DFT results

compound  space group  system  theory  remark  result  observed
orthorhombic Fe2PtNi  #47  -  DFT (r2SCAN)  -  net magnetic moment 1.7 μB/atom  -
thenardite (Na2SO4)  -  under biaxial strain of +4.5% in the (001) plane  WC  -  mean electron effective mass 0.52 m_e  -
hexagonal Au2CuSn3  #194  under biaxial strain of -2.25% in the (0001) plane  PET-MAD-S 1.6 (machine-learned potential)  -  energy relative to the unstrained cell 9.267 meV/atom; mean in-plane stress, positive in tension -2.940 GPa  -
Ge3SSe2  P-3m1  -  MACE-MPA-0 (machine-learned potential)  -  elastic constant C44 53.02 GPa; Poisson's ratio (Hill average) 0.281; longitudinal speed of sound in a polycrystal 4.568 km/s; transverse speed of sound in a polycrystal 2.520 km/s; elastic Debye temperature 299.1 K  -
Sn5Ge3  Cm  -  PET-OMat-S (machine-learned potential)  -  volume 32 Å³/atom  -
hexagonal Na2Pd3Ni3Ge4  #191  under uniaxial strain of +1% in the [0001] direction  DFT-PBE  -  density of states within about 0.4 eV of the Fermi level 0.400 states/eV per atom; energy relative to the unstrained cell 0.893 meV/atom; uniaxial stress, positive in tension 1.518 GPa  -
Sc3Al2BN6  P3m1  on the lattice of Ga3Al2BN6  DFT-PBE  -  calculated smallest direct gap 2.790 eV  -
scheelite-type KRuO4  -  -  DFT-PBE  -  formation energy -1.2 eV/atom  -
A7 Sb  -  -  SevenNet-0 (machine-learned potential)  without LO-TO splitting  highest zone-center phonon frequency 136 cm-1  highest zone-centre phonon = 150.1 cm⁻¹ (rhombohedral beta-antimony, Raman microscopy)
tetragonal Sr2ZrRuO6  #87  under uniaxial strain of +2.4% in the [001] direction  DFT (r2SCAN)  -  density of states within about 0.2 eV of the Fermi level 0.269 states/eV per atom; spin polarisation near the Fermi level -100 %; largest spin moment on one atom 1.460 μB  -
zinc-blende AlP  F-43m  +2.4% biaxial strain in the (110) plane, other dimensions held  GW (G0W0 from PBE)  -  calculated band gap 2.3 eV  unstrained AlP (F-43m): band gap = 2.5 eV
rhombohedral ordered FeSn0.25Si0.75  #146  -  DFT-PBE  -  lattice constant a 6.480 Å; lattice constant c 8.256 Å; density 7.075 g/cm³; mean distance to the nearest neighbour 2.345 Å; shortest distance from Sn to its first shell of neighbours 2.521 Å; longest distance from Sn to its first shell of neighbours 2.902 Å  -
hcp Ru  P63/mmc  -  DFT-PBE  -  lattice constant a 2.720 Å; lattice constant c 4.295 Å; density 12.20 g/cm³; mean distance to the nearest neighbour 2.660 Å  a = 2.706 Å (close-packed hexagonal, 298 K), density = 12.41 g/cm³ (hcp, 298 K)
trigonal In2GaN2As  #156  -  PET-OMat-S (machine-learned potential)  -  formation energy 0.0 eV/atom  -
monoclinic InNbP2I2  #10  -  optB88-vdW  -  density of states within about 0.2 eV of the Fermi level 0.537 states/eV per atom  -
orthorhombic YRe2SiC  #63  -  DFT-PBEsol  -  volume 15 Å³/atom  -
tetragonal ordered Si0.25Ge0.75  #115  -  SevenNet-l3i5 (machine-learned potential)  -  formation energy 0.0 eV/atom  -
ZrSn3S8  -  two-dimensional structure, uniaxial strain of +1.5% in the sheet plane, transverse to the shortest primitive vector, no Poisson relaxation  PBE0@PBE  -  ionization energy 7.6 eV  -
ZrCuSi2  P4/nmm  -3% biaxial strain in the (001) plane  DFT-PBE  -  lowest optical phonon at the zone centre (negative if imaginary) 141.1 cm⁻¹  -
VOBr  -  two-dimensional structure, uniaxial Δa/a0 = +4% at fixed transverse dimensions, with a the shortest lattice vector  DFT-PBE  -  mean distance to the nearest neighbour 2.155 Å; height between the outermost atoms 5.336 Å; shortest distance from V to its first shell of neighbours 1.963 Å; longest distance from V to its first shell of neighbours 2.173 Å  -
rhombohedral PtCu4  #166  -  DFT (r2SCAN)  -  calculated band gap 0.0 eV  -
cubic Ag  #225  -  PET-OMAD-S (machine-learned potential)  -  longitudinal speed of sound in a polycrystal 3.929 km/s; transverse speed of sound in a polycrystal 1.940 km/s; elastic Debye temperature 254.2 K  longitudinal speed of sound = 3704 m/s (293 K), transverse speed of sound = 1.61 km/s (isotropic), Debye temperature = 225 K (fcc)
tetragonal BaZrO3  #99  constrained to the PbZrO3 lattice  DFT-PBEsol  -  calculated band gap 3.1 eV  unstrained BaZrO3 (cubic perovskite, Pm-3m): band gap = 5.33 eV
tetragonal ZrPbS  #129  under biaxial strain of -1.5% in the (001) plane  DFT-PBEsol  -  density of states at the Fermi level 0.402 states/eV per atom; energy relative to the unstrained cell 7.195 meV/atom; mean in-plane stress, positive in tension -3.656 GPa  -